Br4 Se1 W1 (I4) by DFT-HSE06 => calculated bandgap 2.13 eV
CsCl-type RbCl by r²SCAN+rVV10 => calculated bandgap 5.85 eV; vs observed: RbCl (rock salt, Fm-3m): band gap 8.5 eV (mostly low-temperature values)
As1 Zr3 (Pnma) by DFT-r2SCAN => calculated bandgap 0.00 eV
CuSi2P3 (Cmc21) by r²SCAN+rVV10 => calculated bandgap 0.92 eV
chalcopyrite AgAlSe2 by DFT-HSE06 => calculated bandgap 2.34 eV; vs observed: band gap 2.5 eV
Ag1 Ga1 Se4 Si1 (P222_1) by DFT-HSE06 => calculated bandgap 2.54 eV; vs observed: Ag1 Ga1 Se4 Si1 (orthorhombic): band gap 2.42 eV (100 K)
BaSrO2 (P63/mmc) by DFT-HSE06 => calculated bandgap 4.28 eV
Bi2 Cl1 O4 Sc1 (P4/mmm) by DFT-HSE06 => calculated bandgap 2.63 eV